First-principles data

We ran MACE-MPA-0 (machine-learned potential) on orthorhombic TiVGe<sub>2</sub>Si<sub>2</sub> (F222) and found that its formation enthalpy is -0.38 eV atom⁻¹.

We ran DFT (PBEsol) on monoclinic TiMo<sub>5</sub> (P2/m) and found that its formation enthalpy is -0.10 eV atom⁻¹.

When a sheet of BAs (P63/mmc) (1 layer) is calculated with MACE-MPA-0 (machine-learned potential) (remark: doubtful: it includes the strain energy of another functional's geometry), the formation enthalpy is 0.44 eV atom⁻¹.

We ran DFT (PBEsol) on orthorhombic TaNb<sub>3</sub>S<sub>8</sub> (Cmmm) and found that its formation enthalpy is -0.97 eV atom⁻¹.

We ran DFT-LDA on bridgmanite (MgSiO3) (Pnma) and found that its formation enthalpy is -3.02 eV atom⁻¹. In experiments on it, the formation enthalpy is -1445.1 kJ/mol (perovskite (orthorhombic), 298 K).

We ran vdW-DF-C09 on monoclinic GeSi<sub>2</sub>C<sub>2</sub>Sn (Cm) (remark: doubtful: it includes the strain energy of another functional's geometry) and found that its formation enthalpy is 0.33 eV atom⁻¹.

We ran PW91 on 2H-tantalum disulphide (remark: doubtful: it includes the strain energy of another functional's geometry) and found that its formation enthalpy is -1.06 eV atom⁻¹. As measured, TaS2 (P63/mmc) has a formation enthalpy of -354 kJ/mol (powder, Kubaschewski's thermochemical tables).

We ran rVV10 on hexagonal tungsten silicide (P6<sub>4</sub>22) (remark: doubtful: it includes the strain energy of another functional's geometry) and found that its formation enthalpy is -0.12 eV atom⁻¹. Measurements on WSi2 (I4/mmm) find a formation enthalpy of -91.8 kJ/mol.

We ran DFT-LDA on cubic CaSn<sub>3</sub>Te<sub>4</sub> (Pm-3m) and found that its formation enthalpy is -0.65 eV atom⁻¹.

We ran vdW-DF-cx on hexagonal TiNb<sub>4</sub>AlC<sub>2</sub> (P-6m2) (remark: doubtful: it includes the strain energy of another functional's geometry) and found that its formation enthalpy is -0.46 eV atom⁻¹.

When monoclinic tungsten sulfide selenide (C2/m) is calculated with PBE+D3(BJ), the formation enthalpy is -0.76 eV atom⁻¹.

We ran r2SCAN+D3(BJ)-ATM on trigonal In<sub>3</sub>Ga<sub>5</sub>Te<sub>2</sub>Se<sub>2</sub>S<sub>4</sub> (P3m1) and found that its formation enthalpy is -0.60 eV atom⁻¹.

When monoclinic YSc<sub>6</sub>N<sub>7</sub> (C2/m) is calculated with PET-MAD-S 1.6 (machine-learned potential), the formation enthalpy is -2.17 eV atom⁻¹.

When trigonal AgPd<sub>2</sub>AuSn<sub>2</sub> (P-3m1) is calculated with DFT (PBEsol), the formation enthalpy is -0.31 eV atom⁻¹.

We ran DFT (PBE) on body-centered tetragonal zinc monoxide (remark: doubtful: it includes the strain energy of another functional's geometry) and found that its formation enthalpy is -1.39 eV atom⁻¹. When ZnO (zincite, P63mc) is measured, the formation enthalpy is -348.28 kJ/mol, or -1.8048 eV/atom (298 K).

We ran r2SCAN meta-GGA on rhombohedral lanthanum gallium oxide (R-3c) (remark: doubtful: it includes the strain energy of another functional's geometry) and found that its formation enthalpy is -3.01 eV atom⁻¹.

We ran DFT (PBE) on a two-dimensional structure of NbWTeS<sub>3</sub> (remark: doubtful: it includes the strain energy of another functional's geometry) and found that its formation enthalpy is -0.74 eV atom⁻¹.

When monoclinic Al<sub>3</sub>GaAs<sub>2</sub>Sb<sub>2</sub> (Pm) is calculated with AM05, the formation enthalpy is -0.22 eV atom⁻¹.

When hexagonal Y<sub>3</sub>CdGaS<sub>7</sub> (P6<sub>3</sub>) is calculated with DFT-LDA, the formation enthalpy is -1.71 eV atom⁻¹.

When monoclinic Pb<sub>2</sub>Si<sub>3</sub>Ge<sub>5</sub> (C2) is calculated with DFT (PBEsol), the formation enthalpy is 0.16 eV atom⁻¹.

When Pb3Se2Te (P21/m) is calculated with DFT (PBE) (remark: doubtful: it includes the strain energy of another functional's geometry), the formation enthalpy is -0.49 eV atom⁻¹.

We ran DFT (PBEsol) on cubic Laves phase lanthanum dialuminide and found that its formation enthalpy is -0.51 eV atom⁻¹. Measurements on it find a formation enthalpy of -151 kJ/mol (cubic, 298 K).

We ran DFT (PBEsol) on rhombohedral In<sub>4</sub>AlAs<sub>5</sub> (R3m) (remark: doubtful: it includes the strain energy of another functional's geometry) and found that its formation enthalpy is -0.22 eV atom⁻¹.

When orthorhombic RbNa<sub>2</sub>BO<sub>3</sub> (Pmmn) is calculated with r2SCAN meta-GGA (remark: doubtful: it includes the strain energy of another functional's geometry), the formation enthalpy is -2.17 eV atom⁻¹.